First-principles data

ZnTaNO2 (I4/mcm, tetragonal) was studied in DFT (PBEsol), where its volume equals 11.3 Å³ per atom.

KLiTe (Pnma, orthorhombic) was studied in PET-OMat-S (machine-learned potential), where its volume equals 29.6 Å³ per atom. When KLiTe (P4/nmm) is measured, the volume is 30.12 Å³/atom (diffraction).

Within PET-OMat-S (machine-learned potential), GaAlN2 (Pmm2, orthorhombic) is found to have a volume of 11.2 Å³ per atom.

Within r2SCAN+D3(BJ), ZrSn2S4Se2 (P3m1, trigonal) (pressure: 1 GPa) is found to have a volume of 23.1 Å³ per atom.

LaThN2I (P21/m) was studied in HSE06 hybrid DFT, where its volume equals 26.0 Å³ per atom.

MgZn2Te3 (P3m1, trigonal) was studied in DFT (PBEsol), where its volume equals 29.6 Å³ per atom.

Within DFT (PBEsol), Sr2SeTe (P4/mmm, tetragonal) is found to have a volume of 33.0 Å³ per atom.

Within DFT-LDA, LaNi2Si2 (I4/mmm, tetragonal) is found to have a volume of 15.5 Å³ per atom.